Computed values

Q: What does DFT-PBEsol give for a (001) film of ErTiGe (about 8 Å thick, with Y for the outermost Er)?
A: The density of states within about 0.2 eV of the Fermi energy is 0.824 states/eV per atom.

Q: What does WC give for Cl2Cs2F4Rh(100) surface (#139) (3.5 Å thick film)?
A: The CBM depth below vacuum is 5.44 eV.

Task: estimate the DFT-PBEsol result for strontium trisulfide (SrS3) (#41).
Answer: average volume per atom 23.9 A^3/atom

Task: estimate the AM05 result for a neutral Vac_Pd center (site 3 of 4) in MoPd6Ti (#25) (32-atom supercell, elemental reference states) (remark: doubtful: it includes the strain energy of another functional's geometry).
Answer: formation enthalpy 2.34 eV

Q: What does DFT-r2SCAN give for Al2CoTa(110) surface (#123) (12.0 Å thick film)?
A: The mean nearest-neighbor separation is 2.523 Å, the vertical distance between the film's topmost and bottommost nuclei is 10.16 Å and the shortest nearest-neighbor distance is 2.432 Å.

Task: estimate the DFT-HSE06 result for HfNTa2(100) surface (#129) (6.5 Å thick film) (remark: doubtful: it includes the strain energy of another functional's geometry).
Answer: γ_surf 2.73 J m⁻²

Task: estimate the DFT-PBEsol result for a Fe_Al center in AlCu4Ga3Sc2 (#115) (site fraction 1/4).
Answer: energy of substitution 1.43 eV

Task: estimate the DFT (LDA) result for AsCu4(110) surface (#87) (8.2 Å thick film).
Answer: work function φ 5.27 eV

Q: What does WC give for a neutral Mn_La center in orthorhombic lanthanum manganite (40-atom supercell)?
A: The net spin magnetization integrated over the cell is 36 μB and the maximum site-projected spin moment is 4.569 μB.

Q: What does DFT-PBEsol give for a C_B center in AlB2-type scandium diboride (#191) (site fraction 1/16)?
A: The density of states within about 0.4 eV of the Fermi energy is 0.292 states/eV per atom.

Task: estimate the DFT-r2SCAN result for Hf4In5Mg (#123).
Answer: length of lattice vector a 3.109 Å and unit cell dimension c 22.27 Å

Task: estimate the PET-OMAD-S (machine-learned potential) result for HgMgSnTe4Zn (#5).
Answer: average volume per atom 35.0 A^3/atom

Task: estimate the DFT-r2SCAN result for a neutral N vacancy in SnGe2N4 (I-42d) (28-atom cell).
Answer: net spin magnetization integrated over the cell 1 μB and maximum site-projected spin moment 0.092 μB

Task: estimate the r2SCAN+D3(BJ) result for C2S3SeTa4 (#6).
Answer: D_calc 9.440 g/cm3, mean nearest-neighbor separation 2.339 Å, length of lattice vector a 5.690 Å, lattice parameter b 3.281 Å, unit cell dimension c 8.902 Å and lattice angle β of the conventional cell 102.4 degrees

Task: estimate the DFT-r2SCAN result for AlBN2(100) surface (#115) (4.2 Å thick film).
Answer: CBM depth below vacuum 3.87 eV

Task: estimate the MACE-MPA-0 (machine-learned potential) result for GaIn6Mg5(001) surface (#71) (6.7 Å thick film).
Answer: γ_surf 0.49 J m⁻²

Task: estimate the HISS result for monoclinic manganese metagermanate (remark: not the ground state).
Answer: maximum site-projected spin moment 4.463 μB
Experiment gives it an ordered moment of 4.29 μB (for Mn, 4 K, neutron powder diffraction).

Task: estimate the PET-OMat-S (machine-learned potential) result for a Co_Fe center in FeLaSn3 (#107) (site fraction 1/5).
Answer: energy of substitution -0.50 eV

Task: estimate the DFT-HSE06 result for Al2IrRu3Ta2 (#99) (remark: doubtful: it includes the strain energy of another functional's geometry).
Answer: formation energy from the elements -0.86 eV atom⁻¹

Task: estimate the DFT (LDA) result for a (0001) film of CoPd (about 8 Å thick ({111} on the underlying cubic axes), with Pt for the outermost Pd).
Answer: work function φ 5.69 eV

Task: estimate the DFT-r2SCAN result for a neutral Ga_Sc center in GaMgSc (#194) (36-atom supercell).
Answer: density of states within about 0.4 eV of the Fermi energy 0.361 states/eV per atom

Task: estimate the r2SCAN-L result for As4La2MgPd3 (#115).
Answer: density of states within about 0.4 eV of the Fermi energy 0.349 states/eV per atom

Task: estimate the DFT-PBEsol result for the (010) surface of Ag2Cu3In (Cm) (6.1 Å film).
Answer: computed bandgap 0.00 eV

Q: What does DFT-PBEsol give for Fe substituting for Cu in Ba2CuZn (P63/mmc) (1 in 8) (remark: doubtful)?
A: The energy of substitution is 1.30 eV.